Q: What does PET-OMat-S+D3(BJ) (machine-learned potential) give for CrSiTe3 (space group R-3) (+2.4% uniaxial strain parallel to [1-100])?
A: The volume is 26 Å³/atom.

Task: estimate the vdW-DF2 result for NiSnO3 (space group R-3).
Answer: volume 12 Å³/atom

Task: estimate the r²SCAN result for Mo2RuNi (space group I4/mmm).
Answer: volume 14 Å³/atom

Q: What does r2SCAN+SOC give for Cd6S5Se (space group P-3m1)?
A: The volume is 21 Å³/atom.

Q: What does HISS give for Cs2GeCl5Br (space group I4mm) (+1.6% uniaxial strain along [110])?
A: The volume is 32 Å³/atom.

Q: What does HSE03 give for ZrPdGe (space group P-62m)?
A: The volume is 17 Å³/atom.

Task: estimate the MACE-MPA-0 (machine-learned potential) result for hcp Cd (-1.5% uniaxial strain parallel to [11-20]).
Answer: volume 23 Å³/atom
Experimentally, unstrained Cd (P63/mmc) has a volume of 21.59 Å³/atom (diffraction).

Q: What does PET-OMAD-S (machine-learned potential) give for Cu2ZrP2 (space group P-3m1)?
A: The volume is 15 Å³/atom.

Q: What does r²SCAN give for ordered Mg0.5Hg0.5InF5 (space group P-1)?
A: The volume is 14 Å³/atom.

Task: estimate the PET-OMat-S (machine-learned potential) result for RuSn2 (space group I4/mcm) (+0.8% (100) biaxial strain).
Answer: volume 20 Å³/atom
Measurements on unstrained RuSn2 (I4/mcm) find a volume of 19.37 Å³/atom (diffraction).

Task: estimate the HSE12s result for Nb5W (space group C2/m).
Answer: volume 17 Å³/atom

Task: estimate the HSE result for Ba2Sr2AsSbI2 (space group P2/m).
Answer: volume 42 Å³/atom

Q: What does r2SCAN+D3(BJ)-ATM give for KScSe2 (space group R-3m)?
A: The volume is 26 Å³/atom.

Q: What does r2SCAN-L give for Sc2SnTe4 (space group Cmmm)?
A: The volume is 30 Å³/atom.

Task: estimate the HSE result for In3Ga2Al2As7 (space group I-4m2).
Answer: volume 25 Å³/atom

Task: estimate the PET-OMAD-S+D3(BJ) (machine-learned potential) result for CS2 (space group Cmce) (at 6 GPa).
Answer: volume 17 Å³/atom

Q: What does GGA-PBEsol give for Li2Pd3O4 (space group Immm)?
A: The volume is 11 Å³/atom.

Task: estimate the vdW-DF3-opt1 result for K2HSI (space group P2_1/m).
Answer: volume 29 Å³/atom

Q: What does HSE give for Zr3Sn (space group Pm-3m)?
A: The volume is 22 Å³/atom.
Experimentally, Zr3Sn (Pm-3n) has a volume of 22.31 Å³/atom (diffraction).

Q: What does GGA-PBEsol give for ordered Hg0.75Zn0.25Te (space group Pm)?
A: The volume is 33 Å³/atom.

Q: What does GGA-PBEsol give for ordered Hg0.5Zn0.5S (space group Pna2_1)?
A: The volume is 22 Å³/atom.

Q: What does GGA-PBEsol give for PdPtF6 (space group R-3) (-0.5% uniaxial strain parallel to [0001])?
A: The volume is 13 Å³/atom.
Measurements on unstrained PdPtF6 (R-3) find a volume of 13.11 Å³/atom (diffraction).

Task: estimate the r2SCAN+D3(BJ) result for ordered Sr2.5Ca0.5Ag2Zn (space group C2/m).
Answer: volume 28 Å³/atom

Q: What does PET-OMat-S (machine-learned potential) give for zincblende ZnTe (+1.2% uniaxial strain parallel to [001])?
A: The volume is 30 Å³/atom.
Experimentally, unstrained ZnTe (F-43m) has a volume of 28.08 Å³/atom (diffraction).